Calculated properties

## Zr₂Hf₄CN₅ [#8]
AM05 results
mean density of states in a window of roughly ±0.4 eV centred on EF: 0.277 states/eV per atom

## CrN [#139], (001)-plane biaxial strain: -0.5%
SevenNet-l3i5 (machine-learned potential) results
cell volume per atom: 9.0 Å³/atom
experiment: unstrained CrN (Fm-3m): volume = 8.92 Å³/atom (diffraction)

## ordered Ga₀.₂₅Al₀.₇₅As [#38], (100)-plane biaxial strain: -2.4%
GFN1-xTB (tight binding) results
wavenumber of the lowest-lying optical phonon at the Brillouin zone centre (negative if imaginary): 29.15 cm⁻¹

## GeSb₂Se₄, sheet, -2% in-plane uniaxial strain perpendicular to the shortest lattice vector
rev-vdW-DF2 results
remark: doubtful
electron affinity: 4.88 eV

## SnPbO₃ [#38]
LAK results
cell volume per atom: 14.0 Å³/atom
experiment: SnPbO3 (Fd-3m): volume = 15.39 Å³/atom (diffraction)

## rosiaite-type SrSb₂O₆, -2% [0001] uniaxial strain
PBE+D3(BJ) results
me*: 0.40 m₀

## PbScPBr₂ [#187]
rVV10 results
ΔEf: -0.79 eV per atom

## MnS₂ [#62]
PET-OMat-S (machine-learned potential) results
remark: doubtful: it relaxed to a cell whose proportions differ from the given one's by over 8%
ΔEf: -0.52 eV per atom
experiment: MnS2 (Pa-3): formation enthalpy = -225.71 kJ/mol, or -0.77978 eV/atom (298 K)

## SnPbCs₂Br₆ [#83]
DFT (PBEsol) results
cell volume per atom: 38.5 Å³/atom

## InY₃S₃Se₃ [#160]
PET-OMAD-S+D3(BJ) (machine-learned potential) results
remark: without LO-TO splitting
highest Γ-point phonon frequency: 292 cm⁻¹

## monoclinic Nb₆C₅ [#12]
DFT (PBEsol) results
mean density of states in a window of roughly ±0.4 eV centred on EF: 0.349 states/eV per atom

## VRuO4 [Cmmm], +2% biaxial strain in the (001) plane
DFT (PBE) results
a: 6.711 angstrom
unit cell dimension b: 6.807 angstrom
c lattice constant: 2.749 angstrom
density: 5.712 g cm⁻³
average nearest-neighbor distance: 1.939 angstrom
minimum first-shell distance around V: 1.915 angstrom

## MgPb₄Se₃Te₂ [#160]
GFN1-xTB (tight binding) results
wavenumber of the lowest-lying optical phonon at the Brillouin zone centre (negative if imaginary): 39.96 cm⁻¹

## wurtzite BN, +2% [11̄00] uniaxial strain
DFT-LDA results
ε(0): 6.7
experiment: unstrained BN (phase not stated): static permittivity = 4 (ceramic, 298 to 373 K, at 10 MHz)

## L12 AuTi₃
r2SCAN meta-GGA results
Poisson's ratio νH in the Hill approximation: 0.423
aggregate compressional wave velocity VP: 4.546 km s⁻¹
transverse elastic wave velocity in the polycrystal: 1.665 km s⁻¹
Debye characteristic temperature from elastic data: 220.4 K

## Zr₃Se₂S₄ [#2]
optB88-vdW results
remark: doubtful
me*: 0.58 m₀